Simulation summary

Crystal  Space group  Case  Functional  Remark  V/N [Å3/atom]  experiment
CaVO2 (calcium vanadium oxide)  #166  -  PBEsol  not the ground state  11.1  -
NbOCl2Br  #12  at 2 GPa  rVV10  -  22.1  -
wurtzite CdSe  #186  -  PBEsol  -  28.3  volume = 28.05 Å³/atom (diffraction)
Na2Ag3F4Br  #8  -  HSE06  -  17.3  -
Ca2PdNiZn  Imm2  at 10 GPa  r²SCAN-L  -  18.0  -
ZrSnO4 (zirconium tin oxide)  #65  at 2 GPa  optB88-vdW  -  12.7  -
Y2Se3 (yttrium selenide)  #12  -  PBEsol  -  27.7  -
Ga5In3P8 (gallium indium phosphide)  #156  -  MACE-MPA-0 (machine-learned potential)  -  23.1  -